{"formula": "Al2InC", "sg": "P6_3/mmc", "case": "at 2 GPa", "xc": "optB88-vdW", "computed E_gap [eV]": 0.00}
{"formula": "PdSiSe3", "sg": "C2/m", "case": "+2% uniaxial strain along [100]", "xc": "vdW-DF2", "computed E_gap [eV]": 0.99}
{"formula": "GaAlAgLiS4", "sg": "I-4", "xc": "PBEsol", "computed E_gap [eV]": 2.32}
{"formula": "Cd5SnSeTe5", "sg": "Cm", "case": "on the lattice of SnGe5SeTe5", "xc": "HSE06", "computed E_gap [eV]": 0.00}
{"formula": "Hg5Se3Te2", "sg": "Imm2", "xc": "optB88-vdW", "computed E_gap [eV]": 0.00}
{"formula": "Al3Cu2", "sg": "P-3m1", "xc": "PBEsol+D3", "computed E_gap [eV]": 0.00}
{"formula": "AlMn3Mo2", "sg": "Cmmm", "xc": "PBEsol+DMFT", "computed E_gap [eV]": 0.00}
{"formula": "Mg2PbSeTe2", "sg": "P3m1", "xc": "HSE06", "computed E_gap [eV]": 1.75}
{"formula": "CdHg3S4", "sg": "Fmm2", "xc": "HSE06", "computed E_gap [eV]": 0.82}
{"formula": "C4H5F3O3", "sg": "P-1", "case": "at 3 GPa", "xc": "HSE06+D3", "computed E_gap [eV]": 6.75}
{"formula": "Zn2Ba4PNAs2", "sg": "Pm", "case": "-1.5% biaxial strain in the (001) plane, other dimensions held", "xc": "BLYP+D3(BJ)", "computed E_gap [eV]": 0.59}
{"formula": "CuTe", "sg": "P4_2/mnm", "xc": "PBEsol+SOC", "computed E_gap [eV]": 0.00}
{"formula": "Sn3Ge2Pb7", "sg": "P3m1", "xc": "HSE06", "computed E_gap [eV]": 0.00}
{"formula": "CuLi7", "sg": "Pmmm", "xc": "HSE06", "computed E_gap [eV]": 0.00}
{"formula": "Ru5Mo2", "sg": "R-3m", "xc": "HSE06", "computed E_gap [eV]": 0.00}
{"formula": "AlCoNbLi", "sg": "F-43m", "case": "-2.4% uniaxial strain along [110], other dimensions held", "xc": "PBEsol", "computed E_gap [eV]": 0.44}
{"formula": "CuAl2O4", "sg": "Fd-3m", "case": "+1% uniaxial strain along [111], other dimensions held", "xc": "HSE06", "remark": "doubtful: the run may have ended in a false, metastable or unconverged electronic or spin state", "computed E_gap [eV]": 0.00}
{"formula": "MgHfPtZn", "sg": "P42/mmc", "case": "+3.6% biaxial strain in the (001) plane", "xc": "HSE06", "computed E_gap [eV]": 0.00}
{"formula": "Zn4SeTe2S", "sg": "Cm", "case": "+1.6% uniaxial strain along [001]", "xc": "SG4", "computed E_gap [eV]": 0.83}
{"formula": "3R-TaS2", "case": "+1% biaxial strain in the (0001) plane, other dimensions held", "xc": "r2SCAN+D3(BJ)", "computed E_gap [eV]": 0.00}
{"formula": "CoSi4O10", "sg": "P4/ncc", "xc": "r2SCAN+D3(BJ)", "computed E_gap [eV]": 1.20}
{"formula": "Bi2LaO4Cl", "sg": "P4/mmm", "case": "+1% biaxial strain in the (001) plane", "xc": "PBEsol", "computed E_gap [eV]": 1.05, "measured": "unstrained Bi2LaO4Cl (P21/c): band gap 2.79 eV (powder, optical absorption edge)"}
{"formula": "In3Y2Ce", "sg": "P4/mmm", "xc": "HSE06", "computed E_gap [eV]": 0.00}
{"formula": "ZrS2", "sg": "P2_1/m", "case": "on the lattice of CmS2", "xc": "HISS", "computed E_gap [eV]": 0.00, "measured": "unstrained ZrS2 (phase not stated): band gap 1.68 eV (indirect)"}